MnMoO3F3 (P1, triclinic) by r2SCAN+U => largest atomic moment 3.29 μB, magnetisation 0.00 T, lead of parallel spins over the best other order -3.8 meV per magnetic atom
SrSO4·2H2O (C2/c, monoclinic) by r2SCAN+rVV10 => formation energy -1.76 eV per atom
La2Fe3O6(BO3)2 (R-3, rhombohedral) by r2SCAN meta-GGA => density 4.98 g/cm³, energy above competing phases 26 meV/atom, cohesive energy 6.00 eV/atom
silver tetraiodomercurate(II) (I-4, tetragonal) by HSE06 hybrid DFT => calculated least direct gap 2.23 eV; vs lab value: Ag2HgI4 (I-4): band gap = 2.45 eV (nanostructure, diffuse reflectance)